Calculated properties

r²SCAN gives Hf₄Ta₂AlC₅ (P6̄2m) a mean atomic volume of 13.2 Å³/atom.
r²SCAN predicts that Ta₄NiP (I422) has a mean atomic volume of 15.4 Å³/atom.
r²SCAN gives Nb₆Ga₃N₂ (P3̄1m) a mean atomic volume of 15.1 Å³/atom.
r2SCAN+rVV10 predicts that PbGa₄O₈ (C2/m) has a mean atomic volume of 11.8 Å³/atom.
r²SCAN gives BaCuAlSi₂S₇ (P6₁) a mean atomic volume of 22.0 Å³/atom.
r²SCAN gives GaAlTeO6 (P42nm) a mean atomic volume of 10.0 Å³/atom.
r²SCAN predicts that fully lithiated graphite (LiC₆) has a mean atomic volume of 8.4 Å³/atom.
PBEsol predicts that CaCo₂O₄ (Pmmn) has a mean atomic volume of 10.5 Å³/atom.
r²SCAN predicts that YGa₂ (P4₂/mmc) has a mean atomic volume of 20.9 Å³/atom. Measurements on YGa2 (P6/mmm) find a volume of 21.05 Å³/atom (diffraction).
r²SCAN predicts that Na₂AlSi₃ON₅ (P2₁) has a mean atomic volume of 10.8 Å³/atom.
r²SCAN gives Lu₂Zr₄Ga₃N₃ (Cmcm) a mean atomic volume of 16.6 Å³/atom.
r2SCAN+U gives CuTaO3 (C2/m) a mean atomic volume of 13.8 Å³/atom.
r²SCAN gives KY2NiC5 (Pmn21) a mean atomic volume of 16.2 Å³/atom.
PBEsol gives Zr3Te (Amm2) a mean atomic volume of 23.3 Å³/atom.
r²SCAN predicts that alpha-quartz germania (P3₁21) has a mean atomic volume of 13.6 Å³/atom. Experiment gives it a volume of 13.54 Å³/atom (298 K, diffraction).
r²SCAN predicts that V₂Be₃Si (R3̄m) has a mean atomic volume of 10.2 Å³/atom.